When GeHf3O8 [P2/m] is calculated with PET-OMat-S (machine-learned potential), the volume is 12.0 Å³ per atom.
When CdHgSeTe [R3m] is calculated with GGA-PBE, the volume is 26.6 Å³ per atom.
We ran PET-MAD-S 1.6 (machine-learned potential) on LaHO2 [P21/m] (-4.5% isotropic strain within the (001) plane) and found that its volume is 12.7 Å³ per atom.
We ran SevenNet-l3i5 (machine-learned potential) on In2LaBO6 [R32] and found that its volume is 13.1 Å³ per atom.
We ran PET-MAD-S 1.6 (machine-learned potential) on HgPb5S3Te3 [P3m1] and found that its volume is 38.7 Å³ per atom.
When Al3Ag [C2/m] (initial space group C2/m) is calculated with GGA-PBE, the volume is 16.8 Å³ per atom.
Measurements on unstrained RuO2 (P42/mnm) find a volume of 10.46 Å³/atom (diffraction). We ran GGA-PBEsol on RuO2 [P42/mnm] (-2.4% isotropic strain within the (001) plane) and found that its volume is 10.0 Å³ per atom.
When Ga3In2P2As3 [Imm2] is calculated with GGA-PBEsol, the volume is 23.7 Å³ per atom.
When Sn2Cr (Fddd) is measured, the volume is 19.60 Å³/atom (diffraction). When Sn2Cr [Fddd] is calculated with r²SCAN (remark: not the ground state; doubtful), the volume is 21.5 Å³ per atom.
We ran GGA-PBEsol on CuPt-ordered InGaSb2 [R3m] (at 2 GPa) and found that its volume is 30.4 Å³ per atom.
We ran GGA-PBEsol on Li7InO4 [Pmmm] and found that its volume is 11.1 Å³ per atom.
We ran PET-MAD-S 1.6 (machine-learned potential) on ordered Cd0.5Mg0.5Te [P3m1] (-0.8% isotropic strain within the (0001) plane) and found that its volume is 34.2 Å³ per atom.
We ran PET-OMat-S+D3(BJ) (machine-learned potential) on AlGaIn2N4 [P1] (P1 site ordering, fraction of unlike pairs = 67%) and found that its volume is 13.3 Å³ per atom.
When V8Li5O16 [P-1] is calculated with PBE+U, the volume is 10.5 Å³ per atom.
When GaIn4P4As [Imm2] is calculated with GGA-PBE, the volume is 25.9 Å³ per atom.
We ran GGA-PBEsol on Y3Si6N11 [P4bm] (+1% isotropic strain within the (001) plane) and found that its volume is 12.0 Å³ per atom.
We ran GGA-PBEsol on HfTaC2 [P4/mmm] and found that its volume is 11.5 Å³ per atom.
We ran PET-OMat-S (machine-learned potential) on MnRhNiSn [F-43m] (+2% biaxial strain in the (111) plane) and found that its volume is 15.2 Å³ per atom.
When Co3NiC2 [Pm] is calculated with RPBE, the volume is 9.5 Å³ per atom.
When InTl2Br3 [Cmmm] is calculated with PET-MAD-S 1.6 (machine-learned potential), the volume is 31.9 Å³ per atom.
We ran GGA-PBEsol on PdFe2Ru [P4/mmm] (remark: doubtful) and found that its volume is 12.9 Å³ per atom.
We ran GGA-PBEsol on ordered Ga0.25Sc0.75N [P-43m] and found that its volume is 13.5 Å³ per atom.
When ordered NiSi0.25Ge0.75 [Pm] (at 1.5 GPa) is calculated with PET-OMAD-S (machine-learned potential), the volume is 12.7 Å³ per atom.
We ran rVV10 on HfMoS4 [P-6m2] and found that its volume is 20.5 Å³ per atom.
When AlGaIn2S6 [P-6m2] is calculated with PET-MAD-S 1.6 (machine-learned potential), the volume is 20.9 Å³ per atom.
We ran SevenNet-0 (machine-learned potential) on Mn2RhCo [Fm-3m] and found that its volume is 13.3 Å³ per atom.
When Ag3Ca [I4/mmm] is calculated with DFT-LDA, the volume is 18.6 Å³ per atom.
We ran GGA-PBEsol on AlGa5P6 [P3m1] and found that its volume is 20.1 Å³ per atom.
We ran r²SCAN on ordered W0.25Mo0.75C [P63/mmc] (+1.2% isotropic strain within the (0001) plane) and found that its volume is 10.7 Å³ per atom.
In the lab, PtCo (P4/mmm) shows a volume of 13.34 Å³/atom (diffraction). We ran GGA-PBEsol on Bh PtCo and found that its volume is 13.1 Å³ per atom.
When Mo7Ti [C2/m] (ε_[001] = -3%, uniaxial) is calculated with DFT-LDA, the volume is 14.8 Å³ per atom.
We ran GGA-PBE on MgPbGe2N4 [Cm] and found that its volume is 14.4 Å³ per atom.